Formula, Space group, Case, expt., Method, Remark, Result
RhNi3Al4, P4/mmm, -, -, HSEsol, -, calculated band gap 0.00 eV
Al₂SSe₂, I4₁md, "point defect Cl_S, 1 in 6", -, r2SCAN+rVV10, doubtful, total magnetization of the cell 0.333 μB; maximum local spin moment 0.052 μB
NaMnCl₃, R3̄, "(101̄1)-oriented surface, 5.4 Å film", -, r2SCAN+rVV10, -, net magnetization 1.00 μB per atom
TiPt8, I4/mmm, "Ge substituting for Pt (next to 11 Pt and 1 Ti), 2.5% Ge", -, PBEsol, -, density of electronic states g(E) within roughly 0.4 eV on either side of the Fermi level 0.790 states/eV per atom
ZrVO₄, P2/c, "point defect Va_V⁰, 24-atom cell, from the pure elements", -, HSE06, doubtful: it includes the strain energy of another functional's geometry, defect formation energy 11.40 eV
U₂N₂Te, I4/mmm, -, -, SCAN+rVV10, -, net magnetization 0.80 μB per atom
Pd₉In₂Sb, P4/mmm, "point defect Vac_Pd⁰ (site 4 of 4), 24-atom cell, from the pure elements", -, PBEsol, -, defect formation energy 1.13 eV
ordered HgSe₀.₅S₀.₅, Cm, -, -, PBEsol, -, transverse acoustic velocity v_T in polycrystalline form 1.357 km/s; Debye characteristic temperature from elastic data 151.9 K
Cd3ZnO4, Cmmm, "neutral Zn-on-Cd antisite (site 1 of 2), 32-atom cell", "undoped Cd3ZnO4 (alloy, Fm-3m): optical gap = 2.8 eV", HSE06, -, calculated largest gap near E_F 1.058 eV; calculated energy gap between occupied and unoccupied states 1.058 eV
Pt₅PdCu₄, P4/mmm, "(110)-oriented surface, 3.9 Å film", -, r²SCAN, -, workfunction 5.37 eV
PtSbSe, P3m1, "(11-20) surface, 7.8 Å film", -, r²SCAN, -, density of electronic states g(E) within roughly 0.2 eV on either side of the Fermi level 0.277 states/eV per atom
stannite-type Cu₂CdSnS₄, -, "point defect Mn_Sn, 1 in 4", -, MACE-MPA-0 (machine-learned potential), -, substitutional energy -0.11 eV
LaTaO₄, I4₁/a, "(001)-oriented surface, 11.5 Å film", -, r²SCAN, -, ionization potential 7.12 eV
BaTlSb, P6₃mc, "(101̄0)-oriented surface, 16.7 Å film", -, HISS, -, calculated band gap 0.79 eV
LaRhNiP₂, P4/nmm, "(100)-oriented surface, 10.2 Å film", -, r²SCAN, -, workfunction 3.86 eV
SrIrZn₂, P6₃/mmc, "point defect Au_Zn, 1 in 16", -, LDA, -, density of electronic states g(E) within roughly 0.4 eV on either side of the Fermi level 0.491 states/eV per atom
Ti₂WNi, Fm3̄m, "point defect Ni_W⁰, 32-atom cell", -, SG4, -, density of electronic states g(E) within roughly 0.4 eV on either side of the Fermi level 0.804 states/eV per atom
Y₂Co₂In, C2/c, -, -, LDA, -, net magnetization 0.08 μB per atom
Co₂Al₅, P6₃/mmc, "point defect W_Co (12-fold site), 1 in 8", -, LDA, doubtful: it includes the strain energy of another functional's geometry, substitutional energy 2.36 eV
Pd₁₅AuIn₈, Cm, -, -, r²SCAN, -, cell length a 11.31 angstrom; unit-cell edge length b 8.496 angstrom; lattice parameter c 9.992 angstrom
SrInClBr₂, P2₁/m, -, -, PBEsol, -, electron effective mass 0.96 m0
Hg₂Zn₂Se₃Te, R3m, "point defect Vac_Zn⁰ (site 1 of 2), 32-atom cell, from the pure elements", -, HSE06, doubtful: it includes the strain energy of another functional's geometry, defect formation energy 3.24 eV
BaZnAl₃, I4mm, "point defect Vac_Al⁰ (4-fold site), 45-atom cell", -, HSE03, -, density of electronic states g(E) within roughly 0.4 eV on either side of the Fermi level 0.312 states/eV per atom
Tl₂PbHfS₄, C2/c, "point defect Sᵢ⁰, 32-atom cell, from the pure elements", -, MACE-MPA-0 (machine-learned potential), -, defect formation energy 0.91 eV
FrAgSnCl₆, P312, -, -, SOGGA, -, electron effective mass 0.90 m0
ordered Ga₀.₄Al₀.₆P, R3m, "point defect Si_Ga (site 1 of 2), 25% Si", -, r²SCAN, -, cell length a 3.873 angstrom; lattice parameter c 46.71 angstrom; mean dopant-site bond length (CN = 4) 2.297 angstrom; relative change in volume per atom -0.767 %
ZnSiN2, I-42d, -, -, PET-OMat-S+D3(BJ) (machine-learned potential), -, atomic volume 10.3 Å³/atom
Zr4Se2TeS5, Cm, -, -, r2SCAN+D3(BJ), -, formation energy from the elements -1.69 eV per atom
CsRbPtC₂, P3m1, "(112̄0)-oriented surface, 11.0 Å film", -, HSE12, -, ionization potential 2.47 eV
Nb2ZnAl3, P63/mmc, -, -, MS1, -, calculated band gap 0.00 eV
SrY₂F₈, P4/mmm, "point defect O_F, 1 in 24", -, r²SCAN, -, substitutional energy 3.96 eV
ullmannite-type IrSbS, -, -, -, r²SCAN, -, formation energy from the elements -0.60 eV per atom